| compound | space group | case | functional | result | measured |
|---|---|---|---|---|---|
| GeScTi | I4/mmm | - | PBE | ρ 4.92 g cm⁻³; energy above the lowest-energy combination of other phases 35 meV atom⁻¹; cohesive energy of the solid 5.06 eV atom⁻¹; N(E_F) 1.34 per eV per atom | - |
| Ba2NiO6W | I4/mmm | NSP calculation | r²SCAN+U | calculated lowest direct bandgap 1.54 eV | Ba2NiO6W (Fm-3m): band gap = 3.2 eV (powder, UV-visible diffuse reflectance) |